At the GGA-PBEsol level, the (010) surface of Au2O3 (Fdd2) (6.4 Å film) shows an ionization potential (IP) of 6.55 eV.
According to GGA-PBE, In$_3$Ga$_3$As$_5$Sb (Pm, No. 6) has a cell length a of 7.434 Å, a cell length b of 4.275 Å and a lattice parameter c of 10.46 Å.
At the GGA-PBEsol level, the (110) surface of RuCoAl2 (P4/mmm) (6.2 Å film) shows a work function Φ of 4.88 eV.
At the DFT-LDA level, a two-dimensional crystal of VAsBr (P3m1, No. 156) (1-layer) (remark: doubtful) shows a work function Φ of 4.50 eV.
At the GGA-PBEsol level, a neutral Al vacancy (next to 2 Co, 4 Ir and 2 Ni) in IrCo2NiAl4 (Pmm2) (32-atom cell) (remark: doubtful) shows a net magnetic moment of the simulation cell (spin only) of 1.27 μ_B.
According to r2SCAN+D3(BJ), a sheet of 2H-NbSe2 (P63/mmc) (2 layers) has a mean nearest-neighbor separation of 2.597 Å, a separation of the outermost nuclei along the surface normal of 9.651 Å and an average interlayer spacing of 6.320 Å.
At the DFT-LDA level, a neutral Ge monovacancy (V$_{\mathrm{Ge}}$) (5-fold site) in a sheet of Ge$_2$SSe (36-atom supercell, referenced to the pure elements) shows a defect formation enthalpy ΔH$_f$ of 1.07 eV.
At the revPBE level, the (110) B2 nickel monoaluminide surface (4.1 Å thick film) shows a work function Φ of 4.45 eV. Experimentally, it has a work function of 4.81 eV (CsCl structure (B2), (110) face, photoemission low-energy cutoff).